Simulation summary

Bi2Te3, sheet by HSEsol → computed band gap 1.53 eV
Ge1 S1 Sb2 Te3, two-dimensional structure, 2L, parallel orientation, Te eclipsing Te by LDA → computed band gap 0.00 eV
rock salt AgCl by PBE → computed band gap 0.91 eV [lab value: band gap 3.25 eV (NaCl structure, indirect, at low temperature)]
Ba1 Mo1 O6 Sr1 Zn1 (space group F-43m), 1:1 superlattice by PBEsol → computed band gap 2.08 eV
MoSeTe, sheet by LDA → computed band gap 1.32 eV
Al1 As1 Ga1 P1 (space group Pc), 2:2 superlattice by PBEsol → computed band gap 1.13 eV
B1 LiCl by GW (G₀W₀@PBE) → computed band gap 8.78 eV [lab value: band gap 9.4 eV (NaCl structure)]
Zr2Ta2C2PN (space group P4/mmm), 1 + 1 superlattice by LDA → computed band gap 0.00 eV
Cl2 Pb1, two-dimensional structure, parallel-stacked bilayer with Cl directly above non-interfacial Cl by r2SCAN → computed band gap 3.34 eV
WMoS2Te2 (space group P3m1) by r2SCAN → computed band gap 0.59 eV
As2 Ga3 In1 P2 (space group Pm), 2:2 superlattice by HSE06@PBE → computed band gap 1.52 eV
Ga3As2Sb (space group I-4m2) by PBEsol (remark: doubtful: so small a gap may close between the k-points) → computed band gap 0.02 eV
Te2 W1, two-dimensional structure, 2L, parallel orientation, Te eclipsing Te by r2SCAN → computed band gap 1.21 eV
H7 Hf2 O1 Zr2 (space group Pm), 2:2 superlattice by AM05 → computed band gap 0.00 eV
ZnSnO2 (space group P4mm), 1 + 1 superlattice by LDA → computed band gap 1.43 eV
Pb1 Se1, two-dimensional structure, 180°-twisted bilayer, Pb-on-Pb stacking by HSE06@PBE → computed band gap 0.79 eV
Fe1 Ni1 Sn2 Ti2 (space group P-4m2), 2:2 superlattice by PBE → computed band gap 0.00 eV
Cu2 In1 Mn1 (space group Fm-3m) by revPBE → computed band gap 0.00 eV
rock salt LiBr (space group Fm-3m) by GW (G₀W₀@PBE) → computed band gap 7.13 eV [lab value: optical gap 7.2 eV (lowest absorption peak)]
chalcopyrite ZnGeP2 (space group I-42d) by PBEsol+SOC → computed band gap 1.06 eV [lab value: band gap 2.0 eV (single crystal, absorption edge and electroreflectance)]
S1 Se1 Sn1, two-dimensional structure, 2L, θ = 180°, Se atop Sn by PBE+D3(BJ) → computed band gap 0.69 eV
K1 P1 Sn1 (space group P6_3mc) by r2SCAN → computed band gap 1.19 eV
Mo1 S1 Se1 (space group P6_3mc) by SCAN → computed band gap 0.79 eV [lab value: Mo1 S1 Se1 (P3m1): optical gap 1.78 eV (film, 1 layer, 0 K, photoluminescence of the neutral exciton)]
Ti2Pt2SiGe (space group P-4m2), 2 + 2 superlattice by GW (G₀W₀@PBE) → computed band gap 1.31 eV